DFT results

We ran r2SCAN+SOC on Th<sub>2</sub>SbN<sub>2</sub> [I4/mmm] (-1% isotropic strain within the (001) plane) and found that its computed bandgap is 0.00 eV.

We ran DFT (PBEsol) on Sc<sub>2</sub>InGaN<sub>4</sub> [P2<sub>1</sub>/m] (-2.4% isotropic strain within the (001) plane) and found that its cell volume per atom is 10.7 Å3/atom.

When Fe<sub>7</sub>Pt<sub>8</sub>Ni [Cmmm] is calculated with MACE-MPA-0 (machine-learned potential) (remark: without LO-TO splitting), the highest-frequency Γ mode without LO–TO splitting is 241 1/cm.

When V<sub>5</sub>Ag<sub>7</sub>O<sub>12</sub> [C2] is calculated with PBE+U, the E<sub>f</sub> is -1.34 eV atom⁻¹.

When silicon(IV) oxide [Fddd] (+1% strain applied along the [100] axis) is calculated with PBE0, the computed bandgap is 8.24 eV. When unstrained SiO2 (phase not stated) is measured, the band gap is 9.0 eV (300 K).

We ran PET-OMAD-S (machine-learned potential) on willemite-II trisilicon tetranitride [I-43d] (+2% isotropic strain within the (001) plane) and found that its cell volume per atom is 9.8 Å3/atom. Experiment gives unstrained Si3N4 (P63/m) a volume of 10.39 Å³/atom (200 K, diffraction).

When wurtzite magnesium telluride is calculated with DFT (PBEsol), the C<sub>33</sub> is 56.34 GPa, the C<sub>44</sub> is 9.79 GPa, the Poisson's ratio ν<sub>H</sub> in the Hill approximation is 0.362, the aggregate compressional wave velocity V<sub>P</sub> is 3.684 km/s, the polycrystalline transverse sound velocity is 1.713 km/s and the Debye temperature from elastic constants is 178.5 K.

We ran MACE-MPA-0 (machine-learned potential) on Mg<sub>3</sub>Zn<sub>5</sub>O<sub>8</sub> [Amm2] and found that its total energy with respect to the C2-ordered phase is 3.179 meV per atom.

We ran DFT (PBEsol) on KNa2Cl3 [Immm] and found that its unit cell dimension a is 4.072 Å, its lattice parameter b is 5.898 Å, its c-axis length is 12.34 Å, its ρ is 2.145 g/cm^3, its average nearest-neighbour interatomic distance is 2.814 Å and its shortest center-to-vertex distance in the K coordination polyhedron is 2.949 Å.

We ran DFT (PBEsol) on TaCo [P-6m2] and found that its density of electronic states g(E) within roughly 0.2 eV on either side of the Fermi level is 1.349 states/eV per atom, its average Fermi velocity is 2.792 10⁵ m/s, its spin polarisation of the electronic states near the Fermi level is -19.90 % and its largest atomic spin magnetic moment is 0.765 Bohr magnetons.

We ran SCAN on B3 aluminum monophosphide (remark: without LO-TO splitting) and found that its highest-frequency Γ mode without LO–TO splitting is 440 1/cm. In experiments on it, the zone-centre TO phonon is 54.6 meV (300 K).

We ran r2SCAN+rVV10 on CoIr<sub>2</sub>NiAl<sub>4</sub> [I4mm] (remark: doubtful: it includes the strain energy of another functional's geometry) and found that its E<sub>f</sub> is -0.82 eV atom⁻¹.